Calculated properties

Formula & Space group & Case & Functional & Result & measured \\
\hline
LiPt$_{7}$ & Fm-3m, No. 225 & compare: mixture & PBEsol & volume calculated with the PBEsol functional 14.55 A^3/atom; formation energy calculated with the PBEsol functional -0.245 eV per atom & volume = 14.41 Å³/atom (diffraction) \\
calcium metaborate(I) & - & compare: structure & PBEsol & volume calculated with the PBEsol functional 10.93 A^3/atom; formation energy calculated with the PBEsol functional -2.760 eV per atom & volume = 10.98 Å³/atom (diffraction), formation enthalpy = -2031 kJ/mol (298 K) \\
Al$_{2}$Hf$_{5}$N$_{3}$ & R-3m, No. 166 & compare: mixture & PBEsol & volume calculated with the PBEsol functional 14.58 A^3/atom; formation energy calculated with the PBEsol functional -1.303 eV per atom & - \\
Ca6ZrS8 & Fm-3m & compare: mixture & PBEsol & volume calculated with the PBEsol functional 23.32 A^3/atom; formation energy calculated with the PBEsol functional -2.090 eV per atom & - \\
HfCuSi$_{2}$ & P4/nmm, No. 129 & compare: mixture & PBEsol & volume calculated with the PBEsol functional 14.79 A^3/atom; formation energy calculated with the PBEsol functional -0.552 eV per atom & - \\
cubic Laves phase LaRu$_{2}$ & - & compare: mixture & PBEsol & volume calculated with the PBEsol functional 18.29 A^3/atom; formation energy calculated with the PBEsol functional -0.056 eV per atom; maximum atomic moment m$_{max}$ at the PBEsol level 0.00 Bohr magnetons & volume = 19.05 Å³/atom (diffraction) \\
Y$_{5}$SnTe$_{5}$ & C2/m, No. 12 & compare: mixture & PBEsol & volume calculated with the PBEsol functional 30.52 A^3/atom; formation energy calculated with the PBEsol functional -1.350 eV per atom & - \\
Y$_{4}$Co$_{4}$Ga & C2/m, No. 12 & compare: mixture & PBEsol & volume calculated with the PBEsol functional 18.29 A^3/atom; formation energy calculated with the PBEsol functional -0.318 eV per atom; maximum atomic moment m$_{max}$ at the PBEsol level 0.00 Bohr magnetons & - \\